formula; space group; case; method; remark; average volume per atom [Å3/atom]; experiment
Nb3Si5C8; P3m1; +1.2% uniaxial strain along [1-100]; DFT (r2SCAN); -; 12; -
Ti2VW3; P4/mmm; -; MACE-MPA-0 (machine-learned potential); -; 16; -
AgCu2Al; Pm; under uniaxial strain of +1.2% in the [010] direction; DFT (PBEsol); -; 14; -
FePd2Se2; Ibam; under uniaxial strain of -2.4% in the [010] direction; DFT (PBEsol); -; 15; -
Ti3VB4; Cm; under uniaxial strain of +0.75% in the [100] direction; DFT (PBEsol); -; 10; -
Ru3Ir3Co; Cm; parallel spins; DFT (r2SCAN); doubtful; 14; -
Co3PtGe4; C2/m; -; HSE12s; -; 14; -
ZrS; P4/nmm; -; DFT (r2SCAN); -; 18; volume = 19.88 Å³/atom (diffraction)
β-Mn-type Mo3Al2C; -; (110) in-plane biaxial strain of -1.5%; DFT (r2SCAN); -; 13; -
BiAs7S12; Pm; +1.6% biaxial strain in the (010) plane; r2SCAN+D3(BJ); -; 23; -
HgAsP; C2; -; PET-MAD-S 1.6 (machine-learned potential); doubtful: it relaxed to a cell whose proportions differ from the given one's by over 8%; 23; -
Nb5Te2; I4/mmm; -; r2SCAN+D3(BJ); -; 21; -
Ir2TiCuAl2; P4mm; -; PET-OMat-S (machine-learned potential); -; 14; -
AlB2-type BaGa2; P6/mmm; -; hybrid DFT (HSE06); -; 29; -
Mg2Cd3S3Se2; Imm2; -; hybrid DFT (HSE06); -; 26; -
V5Mo3; P4/mmm; -; DFT (PBEsol); -; 14; -
YAg2Zn; C2/c; -; DFT (PBEsol); -; 19; -
TaNbSi3C5; P3m1; under uniaxial strain of +2% in the [1-100] direction; DFT (r2SCAN); -; 12; -
KAuO2; Cmcm; -; MACE-MPA-0 (machine-learned potential); -; 21; KAuO2 (Pmmm): volume = 15.75 Å³/atom (diffraction)
1T-PdTe2; -; (10-10) in-plane biaxial strain of +1.5%; DFT (LDA); -; 24; unstrained PdTe2 (P-3m1): volume = 23.90 Å³/atom (113 K, diffraction)
Fe3Ga; Pm-3n; -; DFT (PBEsol); -; 12; Fe3Ga (Pm-3m): volume = 12.45 Å³/atom (diffraction)
KAuC2N2; R-3m; -; PET-OMAD-S (machine-learned potential); -; 22; KAuC2N2 (R-3): volume = 22.41 Å³/atom (diffraction)
MnNi6Ga; P4/mmm; -; LAK; doubtful; 12; -
MoV2Ge; Ama2; -; DFT (PBEsol); -; 14; -
ilmenite-type MnGeO3; -; (0001) in-plane biaxial strain of -0.5%; rigid-ion Morse (force field); -; 10; unstrained MnGeO3 (Pbca): volume = 12.07 Å³/atom (diffraction)
Na2HgMnCl6; R3; -; DFT (PBEsol); -; 23; -
Nb4InSnC2; P-6m2; -; r2SCAN+SOC; -; 16; -
MgZrPt4Ga2; Amm2; (001) in-plane biaxial strain of +3%; DFT (r2SCAN); -; 17; -
RhIn3; Pnma; at p = 4 GPa; DFT (PBEsol); -; 20; -
K5PtAgO2; P4/mmm; -; GAM; -; 31; -
AgAu2Pb; Cmc21; -; DFT (PBEsol); -; 20; -
BaTiO3; I4/m; -; SevenNet-0 (machine-learned potential); -; 16; BaTiO3 (R3m): volume = 12.84 Å³/atom (diffraction)